DFT results

Task: estimate the r2SCAN result for Li2CO3 in P42mc.
Answer: modulus of rigidity 19.3 GPa and Young's modulus E 52 GPa

Q: What does PBEsol+DMFT at 600 K with a fixed double counting, paramagnetic give for Cu2Sb-type MnAlGe (double counting: fixed, kelvin: 600)?
A: The paramagnetic DMFT band gap is 0.0 eV, the maximum single-axis long-lived local moment of the paramagnetic phase from DMFT is 2.1 Bohr magnetons and the largest unscreened (instantaneous) local moment along one axis within DMFT is 2.71 Bohr magnetons.
In experiments on MnAlGe (P4/nmm), the band gap is 0 eV (metallic, no gap).

Task: estimate the r2SCAN+U+rVV10 result for Rb$_{2}$MnTiCl$_{6}$ in C2/m.
Answer: calculated density 3.09 g/cm³

Task: estimate the r2SCAN result for Co$_{4}$Si in R-3m.
Answer: net spin moment 1.29 μ_B/atom

Task: estimate the constrained RPA (on PBEsol's bands without spin) result for YCr(BO$_{3}$)$_{2}$ in R-3.
Answer: on-site Coulomb repulsion U in the frontier d bands from constrained RPA 4.2 eV, J$_{H}$ (cRPA, frontier d bands) 0.48 eV, U_cRPA/W for the frontier d states 10.92 and energy cost of moving an electron between two ions divided by the hopping broadening of its orbitals 18.16

Q: What does PBE give for EuMg2 in P6/mmm?
A: The compression modulus is 24 GPa.

Task: estimate the r2SCAN+rVV10 result for TlAlTi$_{2}$O$_{6}$ in Cm.
Answer: net spin moment 0.00 μ_B/atom

Q: What does optB86b-vdW give for simple cubic P?
A: The calculated density is 3.50 g/cm³ and the decomposition energy ΔE$_{d}$ (compound minus competing phases) is 66 meV per atom.
In experiments on P (phase not stated), the density is 1.83 g/cm³ (293 K).

Q: What does r2SCAN+D4 give for C$_{5}$H$_{2}$N$_{3}$Cl in P1?
A: The calculated direct band gap is 3.38 eV.

Q: What does r2SCAN give for TiPtGa in P6$_{3}$/mmc?
A: The calculated density is 11.32 g/cm³, the decomposition energy ΔE$_{d}$ (compound minus competing phases) is 17 meV per atom, the cohesive energy E$_{c}$ is 5.29 eV/atom and the total density of states (TDOS) at E$_{F}$ is 0.47 per eV per atom.

Task: estimate the r2SCAN+U+rVV10 result for Mg$_{5}$Ni$_{2}$O$_{6}$(OH)$_{2}$ in I4/mmm.
Answer: formation energy per atom -2.21 eV/atom

Q: What does r2SCANh give for orthorhombic AgF$_{2}$?
A: The cell volume per atom is 13.9 A^3/atom.
In the lab, it shows a volume of 13.59 Å³/atom (diffraction).